{"compound": "SnCo7", "space_group": "Fm-3m", "method": "PBEsol", "formation energy per atom [eV atom⁻¹]": 0.12}
{"compound": "ordered CuSn0.5Si0.5H6", "space_group": "P-1", "method": "SevenNet-0 (machine-learned potential)", "remark": "without LO-TO splitting", "highest Γ-point phonon frequency [cm-1]": 2246}
{"compound": "triclinic WCuO4", "method": "r2SCAN", "DOS near E_F (about ±0.4 eV) [states/eV per atom]": 0.354}
{"compound": "GaMo4Te4Se4", "space_group": "F-43m", "method": "PBEsol", "a-axis lattice constant [Å]": 10.59, "theoretical density [g/cm^3]": 7.153, "mean distance to the closest neighbouring atom [Å]": 2.502, "experiment": "a = 10.62 Å (diffraction)"}
{"compound": "CO2", "space_group": "R-3c", "method": "r2SCAN+rVV10", "remark": "doubtful", "m_h* (harmonic average over directions) [m_0]": 4.371}
{"compound": "FeRhSr2Ge2", "space_group": "P-4m2", "method": "PBEsol+DMFT", "calculated energy gap [eV]": 0.00}
{"compound": "CoFe2Cu3", "space_group": "Pm", "method": "PET-OMat-S (machine-learned potential)", "atomic volume [A^3/atom]": 11.6}
{"compound": "HfZrFe4", "space_group": "P-3m1", "system": "on the lattice of HfTiFe4", "method": "r2SCAN", "calculated energy gap [eV]": 0.00}
{"compound": "CdAgKS2", "space_group": "P2/c", "method": "PBEsol", "electron band mass [m_0]": 0.50}
{"compound": "sillimanite (Al2SiO5)", "space_group": "Pnma", "method": "HSE06", "strong optical absorption onset E_onset at 10 μm⁻¹ [eV]": 8.590, "reflectance at 589 nm [%]": 5.345, "real part of the complex refractive index at 589 nm": 1.601, "589 nm extinction coefficient": 0.000, "real part of the complex refractive index at 193 nm": 1.728, "193 nm extinction coefficient": 0.000, "experiment": "refractive index = 1.66 (sillimanite, at 589 nm, average over directions)"}
{"compound": "Ir2CuAl", "space_group": "P4/mmm", "method": "mBEEF", "DOS near E_F (about ±0.2 eV) [states/eV per atom]": 0.886, "mean carrier speed at the Fermi energy [10⁵ m/s]": 3.234}
{"compound": "AuSc3O6", "space_group": "P-1", "method": "MACE-MPA-0 (machine-learned potential)", "remark": "without LO-TO splitting", "highest Γ-point phonon frequency [cm-1]": 625}
{"compound": "rhombohedral Al4C3", "space_group": "R-3m", "system": "+2.4% shear strain between [1-100] and [11-20]", "method": "HSE06", "calculated energy gap [eV]": 1.98, "experiment": "unstrained Al4C3 (R-3m): band gap = 2.3 eV (single crystal, optical absorption)"}
{"compound": "LiBSe2", "space_group": "I-42d", "system": "uniaxially strained by -1% along [001]", "method": "HSE06", "a-axis lattice constant [Å]": 5.670, "cell parameter along the c axis [Å]": 8.717, "theoretical density [g/cm^3]": 4.165, "mean distance to the closest neighbouring atom [Å]": 2.184, "smallest first-neighbour distance of lithium [Å]": 2.537, "distance from Li to its farthest first-shell neighbor [Å]": 2.537}
{"compound": "Nb2Zr2Ge3", "space_group": "C2/m", "method": "HSE06", "atomic volume [A^3/atom]": 18.3}
{"compound": "MoZnO4", "space_group": "P2/c", "method": "PBEsol", "atomic volume [A^3/atom]": 10.8, "experiment": "MoZnO4 (P-1): volume = 14.27 Å³/atom (diffraction)"}